Calculated properties

- Fr2LuInI6 [Fm-3m, no. 225]: r²SCAN ρ 5.000 g/cm3, ⟨dNN⟩ 3.300 Å, unit-cell parameter a 12.58 Å, average Lu-site bond length (6 nearest neighbors) 2.969 Å
- Ca4OS3 [Pmn2_1, no. 31], under +3.6% shear between [100] and [010]: PBE0 calculated smallest valence-to-conduction band gap at the same k-point 4.581 eV, strain-induced change in total energy 0.429 meV per atom, shearing stress (τ) 0.152 GPa
- Ca2MgSe3 [P-3m1]: SevenNet-0 (machine-learned potential) Hill shear modulus 23.54 GPa, VRH-averaged elastic modulus E 61.46 GPa, C11 82.22 GPa, C12 39.64 GPa, C13 35.61 GPa, C33 86.91 GPa
- Hg4Zn4S7Se [P3m1]: PBEsol Hill shear modulus 21.07 GPa, VRH-averaged elastic modulus E 57.02 GPa, C11 88.51 GPa, C12 49.44 GPa, C13 47.10 GPa, C33 123.4 GPa
- NiCN2 [P-6m2, no. 187]: HSE06 net magnetization 0.00 μB per atom
- Hg7S2Se2Te3 [R3m, no. 160]: r²SCAN unit-cell parameter a 4.441 Å, c 76.22 Å, ρ 7.686 g/cm3, ⟨dNN⟩ 2.672 Å
- ordered LaRu2Si0.5Ge1.5N [Amm2, no. 38]: BEEF-vdW atomic volume 17.5 Å3/atom
- Y2ScGa6 [P6/mmm, no. 191]: optB88-vdW N(E) within ~0.2 eV of EF 0.500 states/eV per atom
- Ge2Si3C2 [R3m, no. 160]: r²SCAN atomic volume 15.0 Å3/atom
- Mg2PbS3 [P-3m1, no. 164]: r²SCAN lowest zone-center optical phonon frequency (negative if imaginary) 68.32 1/cm, average κL at room temperature 2.220 W m⁻¹ K⁻¹, κL (⊥ c, 300 K) 2.328 W m⁻¹ K⁻¹, c-axis phonon thermal conductivity κph at room temperature 2.005 W m⁻¹ K⁻¹, average lattice thermal conductivity of the isotopically pure crystal at room temperature 2.233 W m⁻¹ K⁻¹
- InBNAs [R3m, no. 160]: WC atomic volume 15.1 Å3/atom
- Sc2Te [I4/mmm, no. 139], -3% isotropic strain within the (001) plane: HSE06 atomic volume 21.6 Å3/atom
- Pb3ZrTi2O9 [P4mm, no. 99]: r²SCAN mh* (harmonic average over directions) 0.548 m₀
- Ga2S3 [Imm2], +0.5% biaxial strain in the (001) plane: PET-MAD-S 1.6 (machine-learned potential) atomic volume 22.0 Å3/atom; vs expt.: unstrained Ga2S3 (Cc): volume 21.34 Å³/atom (294 K, diffraction)
- CuC4N2H4Cl2 [C2/m, no. 12], at a pressure of 3 GPa: HSE06+D3(BJ) largest atomic spin magnetic moment 0.689 μB
- Hf6NiGa2 [P-62m, no. 189]: optB86b-vdW N(E) within ~0.2 eV of EF 1.060 states/eV per atom